* Li4Mg4Sn3 (P-3m1): r²SCAN volume 20.4 Å³/atom
* Heusler Co2VSi: r²SCAN largest atomic moment 1.20 μB, magnetisation 0.78 T, size of the spin polarisation at Fermi level 100 %, lead of parallel spins over the best other order 99 meV per magnetic atom
* Li4CaP2 (R-3m): HSE06 theoretical least direct gap 2.79 eV
* alpha-GaPO4: HSE06 theoretical least direct gap 6.78 eV, density 3.42 g/cm³, energy above competing phases 7 meV/atom [measured: band gap = 7.1 eV, density = 3.57 g/cm³ (α-quartz homeotype, single crystal, 298 K)]
* GaTaO4 (P21212): r2SCAN+rVV10 magnetic moment 0.00 μB/atom
* AgInSe2 (Pna21): PBE formation energy -0.42 eV/atom [measured: AgInSe2 (I-42d): formation enthalpy = -241.8 kJ/mol]
* MnCoAs (P4/nmm): r²SCAN volume 13.8 Å³/atom
* BaIn2O2S2 (P-3m1): r²SCAN volume 25.7 Å³/atom
* Bi2SeS2 (P-3m1): r2SCANh theoretical least direct gap 1.79 eV, theoretical band gap with spin-orbit coupling 1.05 eV, density 6.55 g/cm³, energy above competing phases 41 meV/atom
* Sr4MnO5 (P21/m): r2SCAN+U density 5.07 g/cm³, energy above competing phases 68 meV/atom
* Cu2SiSe3 (Imm2): HSE06 theoretical band gap 0.62 eV
* ScB2C2 (Pbam): r²SCAN formation energy -0.54 eV/atom
* NaV2Br6 (Fdd2): r2SCAN+U theoretical band gap 0.36 eV
* CsAuAs2 (C2/m): HSE06 theoretical band gap 0.52 eV
* LuCo2Be3 (P6/mmm): r²SCAN volume 11.6 Å³/atom
* Cs2AlH3 (P63mc): r²SCAN formation energy -0.24 eV/atom